Sb2TeSe2 (R3m)
functional: r2SCAN+rVV10
density: 6.05 g/cm^3
ΔE vs. competing phases: 9 meV per atom
crystal binding energy relative to isolated atoms: 2.93 eV per atom

BiCrGeO5 (Pnnm)
functional: r2SCAN+U+rVV10
average volume per atom: 12 Å³ per atom

La2Pd3Ge (R-3m)
functional: r2SCAN
density: 9.25 g/cm^3
ΔE vs. competing phases: 134 meV per atom
crystal binding energy relative to isolated atoms: 4.81 eV per atom
electronic density of states at the Fermi level N(E_F): 0.66 per eV per atom

ScNiCuGa (F-43m)
functional: r2SCAN
heat of formation: -0.5 eV per atom

La3ScAs4 (R-3m)
functional: r2SCAN+rVV10
net spin moment: 0.0 μB per atom

HgNi4O5 (P63/mmc)
functional: r2SCAN+U
bulk modulus B_0: 179 GPa

ScGaO (P-1)
functional: r2SCAN
net spin moment: 0.0 μB per atom

AgInSe2 (R-3m)
functional: r2SCAN
average volume per atom: 23 Å³ per atom
measured: AgInSe2 (I-42d): volume = 27.27 Å³/atom (diffraction)

KCuS (Cmcm), temperature: 300
functional: self-consistent phonons (a learned potential corrected by r2SCAN+rVV10, on DFT's structure as the potential relaxed it when warm)
SCPH lowest static phonon frequency of the superlattice at 300 K with an interatomic potential corrected to the r2SCAN level: 23 1/cm
static frequency of the softest cell-doubling mode at 300 K (SCPH, r2SCAN-corrected potential): 23 1/cm
static frequency of the lowest Γ-point optical phonon at 300 K from SCPH with an r2SCAN-corrected potential: 47 1/cm
lattice anharmonicity σ for thermal plus zero-point displacements at 300 K by SCPH with an r2SCAN-corrected machine-learning force field: 0.28
mean atomic volume at 300 K by SCPH with an r²SCAN-corrected machine-learned force field: 27.15 Å³ per atom
vibrational free energy at 300 K from SCPH with an r2SCAN-corrected potential: -33.5 meV per atom

BiAlO3 (P21)
functional: G0W0 from r2SCAN (with r2SCAN's spin-orbit coupling added)
theoretical lowest direct G₀W₀ quasiparticle gap including SOC: 4.58 eV
theoretical minimum direct gap minus fundamental gap from G0W0 with spin-orbit coupling: 0.00 eV

Hf2Ti5 (R-3m)
functional: r2SCAN
energy advantage of parallel spin alignment over the best alternative arrangement: -12 meV per magnetic atom

(001)-oriented CaNb4O6 surface (P4/mmm)
functional: r2SCAN
E_vac − E_F: 2.6 eV

β-Mo2N
functional: r2SCAN
theoretical VBM–CBM gap: 0.0 eV
measured: Mo2N (phase not stated): band gap = 0 eV (a metal, no gap)

Cu2FeAlTe4 (P-4m2)
functional: HSE06
net spin moment: 0.0 μB per atom

NdRuSi2 (P21/m)
functional: r2SCAN+DMFT at 600 K with a fixed double counting, paramagnetic
remark: 4f levels left out; 4f moments left out
gap in the paramagnetic DMFT spectral function: 0.0 eV
m*/m_DFT from DMFT: 1.03
electronic specific heat coefficient γ per formula unit from dynamical mean-field theory: 3.9 mJ/(mol K²)
instantaneous local moment from dynamical mean-field theory: 1.4 μB
long-time μ_loc (DMFT): 0.01 μB

HgCd2BeTe4 (Pmn21)
functional: r2SCAN+rVV10
net spin moment: 0.0 μB per atom